DFT results

* Mg4Rh3Au [R-3m], (01-15) surface: DFT (r2SCAN) surface energy γ 1.7 J m-2
* AsSeI [P21/c]: r2SCAN+rVV10 volume 30 Å3/atom [measured: volume 30.09 Å³/atom (diffraction)]
* Zn4MnTe4Se [I-4]: r2SCAN+rVV10 largest local moment 4.34 μ_B, saturation magnetisation μ_0M_s 0.00 T, energetic preference for ferromagnetism over the lowest-lying alternative ordering -5 meV per magnetic atom
* antifluorite potassium sulphide: hybrid DFT (HSE06) calculated minimum direct band gap 3.57 eV
* AgLi2AsS4 [I-42m, no. 121]: DFT (r2SCAN) crystal density 3.24 g/cm³, formation energy with respect to competing phases -2 meV atom⁻¹, energy of cohesion 3.28 eV atom⁻¹
* Cs2Al2O9P2 [P-1, no. 2]: DFT (r2SCAN) shear modulus of elasticity 20 GPa, Young modulus 50 GPa
* ZrGeSb [P4/nmm, no. 129]: DFT (r2SCAN) volume 21 Å3/atom
* AlIn3N4(1 1 1) slab [I-42m, no. 121]: DFT (r2SCAN) (remark: may be polar) surface energy γ 2.1 J m-2